At the r²SCAN+SOC level, Cu3Au-type Pt3Mn (↑↑↓↓) (remark: doubtful) shows a relative total energy (ferromagnetic start = 0) of 25.66 meV per Mn atom.
In the lab, C6Cl4O2 (P21/c) shows a volume of 17.01 Å³/atom (100 K, diffraction). At the vdW-DF-C09 level, C6Cl4O2 (P21/c) shows a volume of 14.9 Å^3/atom.
According to r²SCAN-L, 1T-TaSe2 has a N(E) within ~0.2 eV of E_F of 0.548 states/eV per atom and a Fermi-surface average of v_F of 4.899 10⁵ m/s.
According to GGA-PBEsol, MoB (molybdenum boride) (I4_1/amd, No. 141) (+2% axial strain in the [001] direction) has a N(E) within ~0.2 eV of E_F of 0.337 states/eV per atom, an energy difference ΔE with respect to the unstrained lattice of 5.861 meV per atom and a stress along the uniaxial loading direction (positive for tension) of 9.085 GPa.